Computed values

According to EAM (force field), the Fe-Pt-Pd-Ni compound Fe2PtPdNi4 in #38 (uniaxially strained by -1.5% along [001]) has a mean atomic volume of 12 Å^3/atom.
According to rVV10, NbMoTe4 in Cm has a formation energy of -0.3 eV atom⁻¹.
At the GGA-PBE level, a free-standing 2D crystal of In5GaTe4Se2 shows a valence band maximum below the vacuum level of 5.5 eV.
According to GGA-PBE, InBP2 in #160 (-1.2% equibiaxial strain in (0001)) has a (0001) out-of-plane strain of 0.538 %.
According to DFT-LDA, HfZrCN in #160 (-2.4% equibiaxial strain in (0001)) has a density of electronic states g(E) within roughly 0.2 eV on either side of the Fermi level of 0.246 states/eV per atom and a Fermi velocity averaged over the Fermi surface of 8.445 10⁵ m/s.
According to PBEsol+SOC, cubic Li3Bi in Fm-3m has a theoretical bandgap energy of 0.0 eV. In the lab, it shows a band gap of 0.7 eV (thermal gap).
According to rev-vdW-DF2, Mg2CuGeO4 in #8 (uniaxially strained by -1.5% along [001]) has a lattice parameter a of 4.282 Å, a lattice parameter b of 4.194 Å, a cell length c of 9.403 Å, a crystallographic density Dx of 5.004 g/cm³, an average distance from each atom to its closest neighbor of 2.017 Å and a shortest Mg–X distance (X in the first shell) of 2.006 Å.
At the GGA-PBEsol level, the Ti-Ga compound Ti5Ga4 in #193 (-0.8% equibiaxial strain in (0001)) shows a density of electronic states g(E) within roughly 0.4 eV on either side of the Fermi level of 1.047 states/eV per atom, a strain energy of 1.805 meV/atom and a mean biaxial stress (tension positive) of -2.407 GPa.
At the HSE06@PBE level, KH2PO3Te in Cm shows a theoretical bandgap energy of 4.0 eV.
According to GGA-PBEsol, BaHfSi3O9 in #188 (+1.6% biaxial (0001) strain at constant perpendicular cell length) has a theoretical bandgap energy of 4.6 eV.
According to GGA-PBE, TaTiCo6Al4 in Pmm2 (-1% biaxial strain in the (001) plane) has a density of electronic states g(E) within roughly 0.4 eV on either side of the Fermi level of 0.530 states/eV per atom, a degree of spin polarisation around EF of 27.97 %, a maximum site-projected spin moment of 0.610 μB, a strain energy of 2.212 meV/atom and a mean biaxial stress (tension positive) of -2.769 GPa.
According to r2SCAN+rVV10, ordered Ga0.5Al0.5N in #156 has a mean atomic volume of 11 Å^3/atom.
At the GGA-PBE level, Ta6CAsN4 in Pm (+3% uniaxial strain along [100]) shows a lattice parameter a of 5.611 Å, a lattice parameter b of 5.988 Å, a cell length c of 5.458 Å, a crystallographic density Dx of 12.95 g/cm³, an average distance from each atom to its closest neighbor of 2.134 Å and a shortest Ta–X distance (X in the first shell) of 2.038 Å.
At the GGA-PBEsol level, Nb2TiVS8 (niobium titanium vanadium sulfide) in #8 shows a magnetic moment per atom of 0.1 μB per atom.
At the r²SCAN level, SnGeC3 in #160 shows a mean atomic volume of 13 Å^3/atom.
At the GGA-PBE level, ordered W0.75Mo0.25S2 in #44 (+2% biaxial (010) strain at constant perpendicular cell length) shows a CBM effective mass of 0.54 m_e.
At the SevenNet-0 (machine-learned potential) level, TaC in F-43m shows a mean atomic volume of 14 Å^3/atom. Experiment gives TaC (Fm-3m) a volume of 11.04 Å³/atom (diffraction).
According to GGA-PBEsol, ilmenite-type MnSnO3 (uniaxially strained by +0.75% along [1-100]) has a mean atomic volume of 12 Å^3/atom. In the lab, unstrained MnSnO3 (R-3) shows a volume of 12.02 Å³/atom (diffraction).
According to DFT-LDA, the Pd-Au-Cu-Sn compound PdAu4Cu3Sn4 in #12 (pressurized to 3 GPa) has a density of electronic states g(E) within roughly 0.4 eV on either side of the Fermi level of 0.309 states/eV per atom.
According to SCAN, Hf3TiO8 in Cmmm (remark: doubtful: it includes the strain energy of another functional's geometry) has a formation energy of -3.6 eV atom⁻¹.
At the GGA-PBEsol level, SrMnCO2 in Pmmm shows a magnetic moment per atom of 0.0 μB per atom.
According to GGA-PBEsol, SrCaRuO4 in I4mm has a density of electronic states g(E) within roughly 0.2 eV on either side of the Fermi level of 0.461 states/eV per atom.
At the GGA-PBEsol level, Sb2V2P3Cl3 in #25 shows a mean atomic volume of 22 Å^3/atom.
At the r²SCAN level, ordered AlP0.5Sb0.5 in #123 shows a mean atomic volume of 20 Å^3/atom.